Simulation summary

tetragonal Ga4SnSb2Te (I-42m, #121)
functional: PET-OMAD-S (machine-learned potential)
polycrystalline shear modulus in the Voigt-Reuss-Hill approximation: 24.11 GPa
VRH Young's modulus: 61.50 GPa
C11: 67.31 GPa
C12: 35.66 GPa
C13: 34.53 GPa
C33: 66.48 GPa

tetragonal KBa2BiO (P4/mmm, #123)
functional: DFT (PBEsol)
polycrystalline shear modulus in the Voigt-Reuss-Hill approximation: 26.38 GPa
VRH Young's modulus: 64.42 GPa
C11: 73.83 GPa
C12: 28.76 GPa
C13: 17.12 GPa
C33: 73.28 GPa

Ti2Sn3C5 (P3m1)
functional: PET-MAD-S 1.6 (machine-learned potential)
polycrystalline shear modulus in the Voigt-Reuss-Hill approximation: 72.01 GPa
VRH Young's modulus: 184.6 GPa
C11: 264.0 GPa
C12: 109.2 GPa
C13: 93.31 GPa
C33: 178.1 GPa

rhombohedral Zn3InAlSeS5 (R3, #146)
functional: PET-OMat-S (machine-learned potential)
polycrystalline shear modulus in the Voigt-Reuss-Hill approximation: 19.24 GPa
VRH Young's modulus: 50.26 GPa
C11: 67.22 GPa
C12: 33.31 GPa
C13: 22.03 GPa
C33: 102.4 GPa

tetragonal CuAlBr4 (copper(I) tetrabromoaluminate) (I-4, #82)
functional: LDA+U
polycrystalline shear modulus in the Voigt-Reuss-Hill approximation: 10.01 GPa
VRH Young's modulus: 25.10 GPa
C11: 24.21 GPa
C12: 8.42 GPa
C13: 15.81 GPa

rhombohedral CdCN2 (cadmium cyanamide) (R-3m, #166)
functional: DFT (r2SCAN)
polycrystalline shear modulus in the Voigt-Reuss-Hill approximation: 23.52 GPa
VRH Young's modulus: 65.38 GPa
C11: 121.9 GPa
C12: 62.04 GPa
C13: 81.50 GPa
C33: 269.8 GPa

monoclinic Cu4Pt (C2/m, #12)
functional: SevenNet-l3i5 (machine-learned potential)
polycrystalline shear modulus in the Voigt-Reuss-Hill approximation: 41.53 GPa
VRH Young's modulus: 115.1 GPa
C11: 215.1 GPa
C12: 139.2 GPa
C13: 151.8 GPa
C33: 191.5 GPa

tetragonal Ca4AsPO (I4mm, #107)
functional: DFT (PBEsol)
polycrystalline shear modulus in the Voigt-Reuss-Hill approximation: 44.12 GPa
VRH Young's modulus: 107.1 GPa
C11: 140.9 GPa
C12: 23.01 GPa
C13: 31.46 GPa

tetragonal CaSc2Ni3 (P4/mmm, #123)
functional: PET-OMat-S (machine-learned potential)
polycrystalline shear modulus in the Voigt-Reuss-Hill approximation: 33.36 GPa
VRH Young's modulus: 87.46 GPa
C11: 118.2 GPa
C12: 57.52 GPa
C13: 53.09 GPa
C33: 129.8 GPa

CrSi2 (P6422)
functional: DFT (PBEsol)
polycrystalline shear modulus in the Voigt-Reuss-Hill approximation: 167.1 GPa
VRH Young's modulus: 396.7 GPa
C11: 434.3 GPa
C12: 73.73 GPa
C13: 111.7 GPa
measured: shear modulus 153.3 GPa (single crystal), Young's modulus 347 GPa, C11 372.2 GPa (single crystal), C12 45.3 GPa (single crystal), C13 82.6 GPa (single crystal)

tetragonal ScCuTe2 (P-421m, #113)
functional: MACE-MPA-0 (machine-learned potential)
polycrystalline shear modulus in the Voigt-Reuss-Hill approximation: 23.61 GPa
VRH Young's modulus: 60.57 GPa
C11: 67.18 GPa
C12: 36.16 GPa
C13: 36.06 GPa
C33: 66.79 GPa

orthorhombic HfZr3Pt8 (Immm, #71)
functional: PET-OMAD-S (machine-learned potential)
polycrystalline shear modulus in the Voigt-Reuss-Hill approximation: 52.47 GPa
VRH Young's modulus: 144.3 GPa
Poisson's ratio νH in the Hill approximation: 0.375
polycrystalline longitudinal sound velocity: 4.004 km s⁻¹
polycrystalline transverse sound velocity: 1.789 km s⁻¹
Debye temperature ΘD from the average sound velocity: 233.7 K